PBEsol gives Ruddlesden-Popper Ba2ZrO4 [I4/mmm] a calculated band gap of 3.04 eV.
GW (G0W0@PBE) gives Li2AsPS6 [Cm] a calculated band gap of 2.88 eV.
HSE06 predicts that MgGe2SnTe5 [P3m1] has a calculated band gap of 0.00 eV.
HSE06@PBE predicts that tetragonal CdAlInTe4 [I-4] (under 1 GPa pressure) has a calculated band gap of 1.75 eV.
PBE predicts that η-AuSn4 [Ccce] (-0.8% biaxial strain in the (010) plane) has a calculated band gap of 0.00 eV.
HSE06@PBE predicts that rhombohedral Cd2SnGeO6 [R3] (constrained to the Zn2SnGeO6 lattice) has a calculated band gap of 2.94 eV.
vdW-DF-C09 predicts that cubic titanium nitride fluoride (TiNF) [F-43m] has a calculated band gap of 1.58 eV.
HSEsol gives AlBNSb [P-6m2] a calculated band gap of 0.00 eV.
PBE predicts that orthorhombic BaPbTi2O6 [Pmm2] (constrained to the SrPbTi2O6 lattice) has a calculated band gap of 2.11 eV.
PBEsol gives TiCoPtRu [Pmmm] a calculated band gap of 0.00 eV.
optB86b-vdW predicts that trigonal Sc2AlN3 [P-3m1] has a calculated band gap of 0.38 eV.
LDA predicts that Cr3PdN [Pm-3m] (remark: doubtful) has a calculated band gap of 0.00 eV.
PBE0@PBE gives Sn3Ge5Se7Te [Pm] a calculated band gap of 1.64 eV.
r²SCAN predicts that monoclinic TaVH [Cm] has a calculated band gap of 0.00 eV.
r²SCAN predicts that tetragonal Fe2PtNi [P4/mmm] has a calculated band gap of 0.00 eV.
rev-vdW-DF2 gives hexagonal ZrSeTe [P6_3mc] a calculated band gap of 0.00 eV.
HSE06 predicts that orthorhombic YScAl2O6 [Imm2] has a calculated band gap of 5.65 eV.
GW (G0W0@PBE) gives cubic perovskite lead metastannate [Pm-3m] (under 5 GPa pressure) a calculated band gap of 3.06 eV. Experimentally, PbSnO3 (Fd-3m) at ambient pressure has a band gap of 2.8 eV (powder, UV-vis diffuse reflectance).
HSE06@PBE predicts that monoclinic Al6P4SbAs [Cm] has a calculated band gap of 1.75 eV.
PBE predicts that Ba3ZrTi2O9 [P4/mmm] (+0.5% biaxial strain in the (001) plane) has a calculated band gap of 1.75 eV.
PBEsol predicts that orthorhombic CsCuO2 [Cmcm] (remark: doubtful) has a calculated band gap of 0.90 eV.
PBEsol predicts that monoclinic TiNiSi4 [P2/c] (under 5 GPa pressure) has a calculated band gap of 0.00 eV.
HSE06 predicts that monoclinic InGa2AlO6 [Cm] has a calculated band gap of 4.00 eV.
TPSS predicts that hexagonal Pt6GeSi2 [P-6] (under 9 GPa pressure) has a calculated band gap of 0.00 eV.